First-principles data

Compound; Space group; Case; Method; Remark; Theoretical E_gap [eV]; experiment
BVS4; I-4; (100) surface, 5.0 Å film; r2SCAN; -; 0.78; -
tetragonal LaVO4; I41/amd; (110) slab, 10.5 Å thick film; r2SCAN; -; 3.26; bulk LaVO4 (monoclinic monazite, P21/c): band gap = 3.5 eV (powder)
B1 AlAs; -; (001) slab, 10.5 Å thick film; r2SCAN+D4; -; 0.00; bulk AlAs (F-43m): band gap = 2.16 eV (298 K)
zinc-blende CdS; F-43m; (110) surface, 16.8 Å film; rSCAN; -; 1.75; bulk CdS (sphalerite, F-43m): band gap = 2.42 eV (298 K)
Ca4Zr4S7O5; P1; -; r2SCAN; -; 2.39; -
2H-WS2; P63/mmc; isolated sheet, 4L; LDA; -; 0.90; WS2 (P63/mmc): band gap = 2.19 eV (film, 2 layers, UPS and inverse photoemission)
TiTaC2; P2/m; -; LDA (VWN); -; 0.00; -
hexagonal CdSe; -; (10-10) slab, 7.4 Å thick film; PBEsol+D3(BJ); -; 1.32; bulk CdSe (hexagonal, P63mc): band gap = 1.74 eV
GaAl2As3; Imm2; -; PBE; -; 1.21; -
HfSeTe; P2/m; isolated sheet, 1 layer thick; LDA; -; 0.00; -
zinc-blende ZnS; F-43m; (110) slab, 3.8 Å thick film; rev-vdW-DF2; -; 2.70; bulk ZnS (sphalerite, F-43m): band gap = 3.6 eV
SrCa5; C2/m; -; PBE; -; 0.00; -
ordered K4Zn0.5Hg0.5PAs; Pm; -; HSE06@PBE; -; 1.48; -
Te; -; (0001) film, about 8 Å thick; HSE06; -; 0.00; -
ScCdInO4; R3m; -; PBE0+D3(BJ)-ATM; -; 3.52; -
WSTe; P63mc; isolated sheet, 2L; LDA; doubtful: the gap is so narrow that the bands may be crossed or inverted; 0.13; -
ZnCdSn2O6; Cm; -; HSE06@PBE; -; 2.36; -
ordered SnS1.25Te0.25Se0.5; Pm; -; PBE+D3(BJ); -; 0.00; -
ZrO2; P42/nmc; -; LDA; -; 3.94; band gap = 5.8 eV (tetragonal)
NbMoAs2; Imm2; (100) slab, 8.3 Å thick film; LDA; -; 0.00; -
lonsdaleite (C); -; (10-10) slab, H-terminated 8.7 Å slab; PBE0@PBE; -; 3.54; C (diamond, Fd-3m): band gap = 5.47 eV (undoped)
Al2Cu; C2/m; (100) slab, 20.1 Å thick film; PBEsol+D3; -; 0.00; bulk Al2Cu (Al2Cu type, I4/mcm): band gap = 0 eV (a metal, no gap)
TiNbMn2Fe2; Cmc21; -; PBEsol; -; 0.00; -
K; Im-3m; (110) surface, 14.8 Å film; vdW-DF2; -; 0.00; bulk K (bcc, Im-3m): band gap = 0 eV (a metal, no gap)
H2CdO2; P-3m1; -; HSE06@PBE; -; 3.31; H2CdO2 (P-3m1): band gap = 4.45 eV (nanostructure, 40 nm, optical absorption)
CoNiAs2; P-3m1; -; optB86b-vdW; -; 0.00; -
ordered Mg0.5Zn0.5SiN2; Pc; -; B3LYP; -; 5.51; -
In2AlPSb2; Cm; (010) surface, 8.8 Å film; HSE06; -; 1.63; -
In2SeS; P63mc; -; LDA; -; 0.32; -
ordered PbS0.5Se0.5; Pmmn; (100) slab, 8.6 Å thick film; WC; -; 1.21; bulk PbS0.5Se0.5 (alloy, Fm-3m): band gap = 0.33 eV (300 K)
TiFeS2; P-3m1; -; LAK; doubtful; 0.00; -
In2AlP2As; P3m1; (11-20) slab, 8.3 Å thick film; HSE06@PBE; -; 2.01; -